Calculated properties

Ag2NaIrH6 [#225] was studied in DFT (PBEsol), where its one-third of the trace of the high-frequency dielectric tensor equals 5.962, its orientationally averaged refractive index in the long-wavelength limit equals 2.442 and its birefringence Δn (ne − no) equals 0.000.
Within DFT (PBEsol), BaCu3B2 [#191] is found to have a K0 of 131 GPa.
ZrTi3B2S2 [P3m1] was studied in optB88-vdW, where its density of states within about 0.2 eV of the Fermi energy equals 0.529 states/eV per atom.
Within vdW-DF, Ta2Se [#129] is found to have an atomic volume of 20.8 A^3/atom. When it is measured, the volume is 18.67 Å³/atom (diffraction).
Within HSE06 hybrid DFT, Zr2PtPdGa2 [#187] (remark: doubtful: it includes the strain energy of another functional's geometry) is found to have an enthalpy of formation of -0.95 eV/atom.
Ge3C [P-6m2] was studied in DFT (PBEsol) (remark: doubtful), where its density of states within about 0.2 eV of the Fermi energy equals 0.240 states/eV per atom.
Within HSE06 hybrid DFT, ordered CdS0.4Se0.6 [#160] (biaxially strained by -0.5% in the (0001) plane) is found to have a lowest ω_opt(Γ) (< 0 if imaginary) of 26.38 1/cm.
Ti5Pd [#65] was studied in HSE06 hybrid DFT, where its enthalpy of formation equals -0.17 eV/atom.